## NaO4V2 [C2/c]
rev-vdW-DF2 results
magnetic moment: 0.0 μB/atom

## GdPd3 [Pm-3m]
AM05 results
spin moment of Gd: 6.92 μB

## tungsten tetraboride [P63/mmc]
DFT (PBEsol) results
lattice constant a: 2.936 Å
lattice constant c: 10.952 Å

## tetragonal thallium monosulfide [I4/mcm]
r2SCAN meta-GGA results
lattice constant a: 7.878 Å
lattice constant c: 6.911 Å
lab value: a = 7.77, c = 6.79 Å (TlSe type, normal conditions)

## B2Co3Y [P6/mmm]
MS2 results
remark: in its own antiferromagnetic order
magnetic moment: 0.0 μB/atom

## Bi3CsSe5 [Pnma]
HSEsol results
theoretical least direct gap: 1.57 eV

## livingstonite HgS8Sb4
optB88-vdW results
volume: 25 Å³/atom
lab value: volume = 24.06 Å³/atom (diffraction)

## LaCuOS [P4/nmm]
rVV10 results
volume: 17 Å³/atom
lab value: volume = 17.00 Å³/atom (diffraction)

## caesium hydroxide [Cmc21]
r2SCAN meta-GGA results
lattice constant b: 11.415 Å

## tetragonal rutile tin(IV) oxide
HSEsol results
remark: the highest polar mode's
TO phonon at Γ: 617 cm⁻¹

## potassium wolframate [C2/m]
RPBE results
formation energy: -2.1 eV/atom
lab value: formation enthalpy = -1580 kJ/mol, or -2.339 eV/atom (monoclinic)

## B2CsNbO6 [Pmn21]
RPBE results
volume: 17 Å³/atom
lab value: volume = 14.58 Å³/atom (diffraction)

## CrBr3 [R-3]
optB88-vdW results
remark: without LO-TO splitting
highest zone-center phonon: 288 cm-1
lab value: highest zone-centre phonon = 278 cm⁻¹ (rhombohedral BiI3 type, single crystal, Raman spectroscopy)

## cobalt(II) niobate [Pbcn]
revPBE+D3 results
remark: D3 may have made this false; of the electrons alone, at long wavelengths
refractive index: 2.74
birefringence: 0.218

## rhombohedral vanadium trioxide
AM05 results
isotropic shear modulus: 121 GPa
isotropic Young's modulus: 312 GPa
isotropic Poisson's ratio: 0.292
elastic constant C11: 361 GPa
elastic constant C12: 159 GPa
elastic constant C13: 201 GPa
lab value: shear modulus = 80.18 GPa (α-Al2O3 type (trigonal), single crystal, 273 K, Hill average, ultrasonic pulse), Poisson's ratio = 0.294 (α-Al2O3 type (trigonal), single crystal, 298 K, Hill average, ultrasonic pulse), C11 = 216 GPa (trigonal, single crystal, 293 K, ultrasonic), C12 = 71 GPa (trigonal, single crystal, 293 K, ultrasonic), C13 = 150 GPa (high-temperature metallic phase, 273 K)

## KBOC [R3m], on the r2SCAN structure
an optimally tuned hybrid results
theoretical least direct gap: 9.50 eV